Simulation summary

compound  space group  functional  formation energy per atom [eV/atom]  experiment
Li6NIBr2  C2/m  r²SCAN  -1.16  -
CsSnI$_{3}$ (cesium tin iodide)  C2/m  r²SCAN+rVV10  -1.03  -
LiCeMgHg  P4/nmm  r²SCAN  -0.26  -
Li2PrZn4  I4/mmm  r²SCAN  -0.29  -
MnFeO$_{3}$  P1  r²SCAN  -1.85  -
Ni$_{2}$GeO$_{4}$ (nickel germanate)  Fd$\bar{3}$m  PBE  -1.08  -
RbBaFe$_{4}$P$_{4}$  Cmmm  r²SCAN  -0.64  -
SrSi2  P4332  r²SCAN  -0.42  SrSi2 (I41/amd): formation enthalpy = -120.9 kJ/mol (298 K, Knudsen effusion mass spectrometry and weight loss)